Simulation summary

| formula | symmetry | case | observed | functional | remark | result |
|---|---|---|---|---|---|---|
| Pb₃ZrTi₂O₉ | Pmm2 | [100] axis strained uniaxially by -0.75% | - | DFT (PBEsol) | - | lattice constant a 3.934 Å; lattice constant b 11.79 Å; lattice constant c 4.302 Å; density 7.927 g/cm³; mean distance to the nearest neighbour 2.019 Å; shortest distance from Pb to its first shell of neighbours 2.483 Å |
| TiSiO₄ | I4̄ | - | - | MACE-MPA-0+D3(BJ) (machine-learned potential) | - | shear modulus (Hill average) 10.64 GPa; Young's modulus (Hill average) 25.67 GPa; elastic constant C11 46.18 GPa; elastic constant C12 -17.41 GPa; elastic constant C13 9.13 GPa; elastic constant C33 45.01 GPa |
| B2 TiRh | Pm3̄m | - | TiRh (P4/mmm): volume = 14.95 Å³/atom (diffraction) | vdW-DF-C09 | - | volume 14.6 Å³/atom |
| Ga₂TeSe | R3m | - | GaTe0.5Se0.5 (alloy, monoclinic, C2/m): band gap = 1.8 eV (nanostructure, photoluminescence) | PBE+D3(BJ) | - | calculated smallest direct gap 0.280 eV |
| KMgNiO₆I | P312 | biaxially strained by +3.6% in the (0001) plane | - | DFT (PBEsol) | - | net moment 0.20 μB/atom |
| ScPb₂TaO₆ | P4/mmm | - | - | DFT (PBEsol) | - | density 9.197 g/cm³; mean distance to the nearest neighbour 2.137 Å; lattice constant a 4.038 Å; lattice constant c 8.155 Å; mean distance from the Ta site to its 6 nearest neighbours 2.000 Å |
| Pb₂MnNiO₅ | Ima2 | - | - | PBE+U | - | lattice constant a 16.10 Å; lattice constant b 5.652 Å; lattice constant c 5.660 Å |
| Fe₃CoNi₈ | P2/m | biaxially strained by +3% in the (010) plane | - | MEAM (force field) | - | volume 11.6 Å³/atom |
| Ge₂Sc₂Te₅ | P3̄m1 | [11̄00] axis strained uniaxially by +2% | - | HSEsol | - | calculated band gap 1.04 eV |
| PbZrO₃ | Amm2 | biaxially strained by +2% in the (001) plane | unstrained PbZrO3 (Amm2): volume = 14.36 Å³/atom (diffraction) | MACE-MPA-0 (machine-learned potential) | - | volume 15.6 Å³/atom |
| Sn₄Ge₇Si | P3m1 | - | - | GFN1-xTB (tight binding) | - | elastic constant C44 14.71 GPa |
| α-rhombohedral B | - | biaxially strained by -1.6% in the (101̄0) plane | unstrained B (β (rhombohedral), R-3m): band gap = 1.6 eV | DFT-LDA | - | calculated band gap 1.32 eV |
| MoNiSi₂ | P4/mmm | - | - | DFT (PBEsol) | - | density of states within about 0.2 eV of the Fermi level 0.374 states/eV per atom; mean Fermi velocity 5.079 10⁵ m/s |
| Be₂Tm₂Cr₅B₂ | C2/m | - | - | DFT (PBE) | - | volume 13.3 Å³/atom |
| CuCd5O6 | P31m | - | - | MACE-MPA-0 (machine-learned potential) | - | energy of formation -1.01 eV/atom |
| B1 PbSe | - | biaxially strained by +2% in the (001) plane | - | revTPSS | - | energy relative to the unstrained cell 9.528 meV/atom; mean in-plane stress, positive in tension 2.497 GPa |
| InAlO₃ | R32 | [0001] axis strained uniaxially by +0.75% | - | r2SCAN meta-GGA | - | energy relative to the unstrained cell 0.397 meV/atom; uniaxial stress, positive in tension 1.950 GPa |
| MnPt₂Co | P3m1 | - | - | LDA (VWN) | not the ground state | net moment 1.05 μB/atom |
| GaAlNP | Pmm2 | +1% biaxial strain in the (010) plane, other dimensions held | - | MACE-MPA-0 (machine-learned potential) | - | energy relative to the unstrained cell 2.356 meV/atom; mean in-plane stress, positive in tension 2.429 GPa |
| Ca₂BiNbO₆ | I4/m | - | - | r2SCAN meta-GGA | - | volume 14.1 Å³/atom |
| Mo₂S₃Te | Imm2 | at a pressure of 6 GPa | - | SevenNet-0+D3(BJ) (machine-learned potential) | - | volume 17.5 Å³/atom |
| β-pyrochlore CsOs₂O₆ | - | - | - | rev-vdW-DF2 | - | density of states within about 0.4 eV of the Fermi level 0.604 states/eV per atom |
| WSTe | P-6m2 | on the lattice of ReSTe | - | HSE06 hybrid DFT | doubtful: the step to a band edge, which was taken from another method's bands, may not hold here | calculated band gap 0.29 eV |
| Hf2Ti3Mo3N8 | Pm | at 5 GPa | - | DFT (PBE) | - | volume 10.3 Å³/atom |